Calculated properties

- hexagonal close-packed lanthanum metal, +0.8% biaxial strain in the (0001) plane: r2SCAN cell volume per atom 38.4 Å³/atom; vs observed: unstrained La (Fm-3m): volume = 37.03 Å³/atom (diffraction)
- silicon(IV) sulfide (space group P6_3/mmc): PBE+D3 (remark: doubtful: it includes the strain energy of another functional's geometry) energy per atom referenced to the Ibam structure 542.0 meV/atom